rhombohedral In2Hf2N (R-3m, no. 166), under 12 GPa pressure
functional: DFT-PBEsol
calculated band gap: 0.00 eV

monoclinic MoRe2S5Se (Cm, no. 8)
functional: DFT (r2SCAN)
remark: doubtful: it includes the strain energy of another functional's geometry
energy of formation: -0.58 eV per atom

trigonal Zn7CdS6Se2 (P3m1, no. 156)
functional: DFT-PBEsol
long-wavelength refractive index (mean over directions): 2.536

Nb2TaMo4 (R3m)
functional: hybrid DFT (HSE06)
remark: doubtful: it includes the strain energy of another functional's geometry
energy of formation: -0.12 eV per atom

AgCuIn2Bi2 (F222)
functional: MS0
volume: 22.8 Å³ per atom

orthorhombic TaAgSe3 (Cmcm, no. 63)
functional: PET-OMat-S (machine-learned potential)
shear modulus (Hill average): 27.12 GPa
Young's modulus (Hill average): 71.62 GPa
Poisson's ratio (Hill average): 0.320
longitudinal speed of sound in a polycrystal: 3.572 km/s
transverse speed of sound in a polycrystal: 1.837 km/s
elastic Debye temperature: 219.5 K

hexagonal PtTi3 (P63/mmc, no. 194)
functional: PET-OMat-S (machine-learned potential)
volume: 16.4 Å³ per atom
experimental value: PtTi3 (Pm-3n): volume 15.91 Å³/atom (diffraction)

MgScCoNi3 (R3m)
functional: DFT (r2SCAN)
volume: 13.3 Å³ per atom

tetragonal PbCa4Te5 (I4/mmm, no. 139), applied [100]–[001] shear of +1.8%
functional: DFT (r2SCAN)
remark: without LO-TO splitting
top optical phonon: 187 cm⁻¹

cubic Pt2YCa (Fm-3m, no. 225)
functional: HSE12s+SOC
volume: 20.9 Å³ per atom

TiIr7 (Fm-3m)
functional: HISS+SOC
volume: 13.9 Å³ per atom

triclinic PbSnGe2Si8 (P1, no. 1), under biaxial strain of -1.2% in the (010) plane
functional: MN15
calculated band gap: 1.78 eV